First-principles data

Compound; Symmetry; System; Functional; Remark; Result; measured
LaYAl2O6; P-3m1; on the lattice of LaScAl2O6; DFT (PBE); -; "average nearest-neighbor distance 1.934 Å; average of the 6 shortest interatomic distances from the Y site 2.244 Å"; -
Ru3Ni3P4; Pmm2, No. 25; -; DFT (PBE); -; longest center-to-vertex distance in the P coordination polyhedron 2.590 Å; -
Ga4Al4N5P3; Pm; -2.25% uniaxial strain along [001]; HSE06 hybrid DFT; doubtful: the step to a band edge, which was taken from another method's bands, may not hold here; computed band gap Eg 0.00 eV; -
Sn3GeO8; Cmmm; -; DFT (PBE); -; energy relative to the Immm ordering -4.169 meV per atom; -
InGaAl2N4; P-42m, No. 111; -; HSEsol; -; computed minimum vertical band gap 2.923 eV; -
CuBr2; P21/c, No. 14; -; SCAN; doubtful: it includes the strain energy of another functional's geometry; ΔHf -0.44 eV atom⁻¹; CuBr2 (C2/m): formation enthalpy -141 kJ/mol
AuInSn; Cm, No. 8; -; DFT-LDA; -; ΔHf -0.09 eV atom⁻¹; -
21R-SiC; -; -0.75% axial strain in the [1-100] direction; PET-MAD-S 1.6 (machine-learned potential); -; atomic volume 10.3 Å³ per atom; unstrained SiC (P3m1): volume 10.33 Å³/atom (diffraction)
Sb2CoNiO6; P4mm, No. 99; -; DFT (PBE); doubtful: it includes the strain energy of another functional's geometry; ΔHf -0.96 eV atom⁻¹; -
CrI2; P21, No. 4; -3% strain along [100], no Poisson relaxation; SevenNet-l3i5+D3(BJ) (machine-learned potential); -; "strain energy per atom 5.632 meV per atom; uniaxial stress (+ tensile, − compressive) -2.034 GPa"; -
SrAlSiH; P3m1, No. 156; -; r2SCAN meta-GGA; -; "calculated density 3.118 g/cm3; average nearest-neighbor distance 2.111 Å; unit-cell edge length a 4.215 Å; lattice constant c 4.973 Å; average of the 3 shortest interatomic distances from the Si site 2.478 Å"; a = 4.214, c = 4.952 Å (powder)
Mo6CuPt; Pm-3, No. 200; -; DFT (PBEsol); -; "calculated density 11.68 g/cm3; average nearest-neighbor distance 2.500 Å; unit-cell edge length a 4.914 Å; average of the 12 shortest interatomic distances from the Cu site 2.738 Å"; -